According to DFT-r2SCAN, V2TiHfO8 in Cmm2 (-2% biaxial strain in the (010) plane) has a longest V–neighbour distance in the first coordination sphere of 2.013 Å and a perpendicular strain ε⊥ along the (010) normal of 0.905 %.
According to DFT-PBEsol, CdPd2La2 in P4/mbm (remark: without LO-TO splitting) has a maximum zone-center phonon frequency (no LO-TO splitting) of 147 1/cm.
At the DFT-r2SCAN level, Ti2ZrHfO8 in Pm shows a unit-cell edge length a of 5.290 Å, a lattice constant b of 3.392 Å, a unit-cell parameter c of 7.399 Å, a theoretical density of 6.340 g/cm^3, an average nearest-neighbor distance of 1.977 Å and a cell angle beta (conventional cell) of 103.3 °.
According to AM05, rock-salt germanium selenide in Fm-3m has a mean atomic volume of 22 A^3/atom. When GeSe (Pnma) is measured, the volume is 22.91 Å³/atom (diffraction).
At the PBE0 level, H4NF in P63mc shows a theoretical band gap of 8.6 eV.
According to DFT-PBEsol, Co2Zr in Fd-3m has a theoretical density of 8.841 g/cm^3, an average nearest-neighbor distance of 2.542 Å, a unit-cell edge length a of 6.798 Å and an average distance from the Zr site to its 16 nearest neighbors of 2.850 Å. Measurements on it find a density of 8.46 g/cm³ and a = 6.94 Å (MgCu2 type).
At the DFT-PBE level, thiospinel Cr4FeCuS8 (remark: not the ground state) shows a theoretical density of 3.977 g/cm^3, an average nearest-neighbor distance of 2.312 Å, a unit-cell edge length a of 9.917 Å and an average distance from the Fe site to its 4 nearest neighbors of 2.286 Å. Experimentally, it has a = 9.907 Å (diffraction).
According to DFT-PBEsol, ZnMg3S2Se2 in I4/mmm (+1.5% uniaxial strain along [100]) has a theoretical smallest direct gap of 1.096 eV.
According to DFT-PBEsol, Sc4YN5 in I4/m has a bulk modulus B of 200 GPa.
At the DFT-PBE level, InSb in Pmmn (-3% uniaxial strain along [010]) (remark: doubtful) shows an avg. Fermi velocity vF of 10.77 10⁵ m/s and an elastic strain energy of 0.671 meV atom⁻¹.
At the DFT-PBEsol level, AlGa3N4 in Pm (Pm order with 38% unlike pairs) shows a mean atomic volume of 11 A^3/atom.
At the DFT-PBEsol level, Sn3Si2C3 in P3m1 (on the lattice of Ge3Si2C3) shows a mean density of states in a window of roughly ±0.2 eV centred on EF of 0.225 states/eV per atom.